At the r²SCAN+U, by a search for non-collinear orders level, Mn3MoO6 (space group No. 146) shows a net magnetisation with non-collinear spins allowed of 5.00 μB per formula unit.
At the r2SCAN level, NiPdH (space group P4/mmm) shows a V/N of 9.4 Å³/atom.
According to r2SCAN, BaReN2 (space group P4/mmm) has a V/N of 16.9 Å³/atom.
At the r²SCAN+rVV10 level, GaTaO4 (space group No. 18) shows a ΔE_f of -2.69 eV per atom.
At the r²SCAN+U level, FeCrVO7 (space group No. 9) shows a mass density of 2.50 g cm⁻³ and a ΔE vs. competing phases of 21 meV/atom.
According to r2SCAN, KF2 (space group No. 139) has a ΔE_f of -2.05 eV per atom.
According to r2SCAN, Li2MgSnS4 (space group P21/c) has a V/N of 23.0 Å³/atom.
According to HSEsol, NaBaBi (space group No. 189) has a calculated E_g^dir of 0.89 eV, a bandgap calculated with spin–orbit coupling (SOC) of 0.45 eV, a mass density of 5.70 g cm⁻³ and a ΔE vs. competing phases of -80 meV/atom.
According to r2SCAN, V2MoB6 (space group P6/mmm) has a V/N of 8.1 Å³/atom.
At the r²SCAN+U level, KNb2MoF6 (space group R-3m) (remark: the magnetic order is undecided) shows a magnetic moment per atom of 0.01 μB per atom.
According to HSE06, calcite LuBO3 has a calculated band gap of 6.91 eV.
According to r2SCAN, LiFeTiO4 (space group Imma) has a mass density of 3.95 g cm⁻³ and a cohesive energy of 5.68 eV per atom.
According to r2SCAN, Ti3RhPt2Ge3 (space group No. 44) has a ΔE vs. competing phases of 47 meV/atom and an electronic density of states at the Fermi level N(E_F) of 0.84 per eV per atom.
According to r²SCAN+rVV10, Rb3HgF5 (space group No. 15) has a mass density of 5.34 g cm⁻³ and a cohesive energy of 3.34 eV per atom.
At the the RPA on the volume (on PBEsol's orbitals) level, rocksalt MgSe (space group No. 225) shows a V_RPA of 20.27 Å³/atom.
At the r2SCAN level, Bi2Al2Cr2O9 (space group No. 55) shows a mass density of 6.50 g cm⁻³, a ΔE vs. competing phases of 192 meV/atom and a cohesive energy of 5.12 eV per atom.
According to GW (G0W0 from r²SCAN), RbLiSiP2 (space group No. 93) has a calculated band gap of 2.50 eV.
According to r2SCAN, InAlO3 (space group P63/mmc) has a ΔE_f of -2.55 eV per atom.
According to r2SCAN, orthorhombic perovskite SrHfO3 (space group No. 62) (remark: without LO-TO splitting) has a maximum zone-center phonon frequency (no LO-TO splitting) of 813 1/cm.
At the r²SCAN+rVV10 level, NaZnSiO3(OH) (space group No. 19) shows a ΔE_f of -2.14 eV per atom.
At the r2SCAN level, Rh2In11 (space group No. 6) shows a mass density of 7.31 g cm⁻³, a cohesive energy of 3.07 eV per atom and an electronic density of states at the Fermi level N(E_F) of 0.293 per eV per atom.
At the PBE level, LuRu (space group No. 221) shows a ΔE_f of -0.37 eV per atom.
In the lab, Mn2O3 (ζ, perovskite, P-1) shows a band gap of 0.45 eV (direct). At the r²SCAN+rVV10 level, Mn2O3 (space group No. 148) shows a calculated band gap of 1.04 eV.
At the PBE level, hexagonal ReB2 (space group P63/mmc) shows a magnetic moment per atom of 0.00 μB per atom.
At the r²SCAN+rVV10 level, Na2LiSb (space group No. 216) shows a ΔE_f of -0.59 eV per atom.
At the r2SCAN level, RbMn2FeS4 (space group No. 3) shows a mass density of 2.93 g cm⁻³ and a cohesive energy of 4.00 eV per atom.
According to PBEsol, KNbWO6 (space group No. 31) has a ΔE_f of -2.42 eV per atom.
According to r²SCAN+rVV10, CuOCN (space group No. 160) has a ΔE_f of -0.24 eV per atom.
According to r2SCAN, RhSbTe (space group No. 31) has a calculated band gap of 0.00 eV.
At the r2SCAN level, Tl4GeTe3 (space group No. 140) (no spin) shows a V/N of 31.4 Å³/atom.
In experiments on CeZrF7 (P21), the volume is 16.54 Å³/atom (diffraction). According to r²SCAN+U, CeZrF7 (space group No. 4) has a V/N of 17.1 Å³/atom.
According to r²SCANh, Cr2VMoO8 (space group No. 8) has a ΔE_f of -2.38 eV per atom.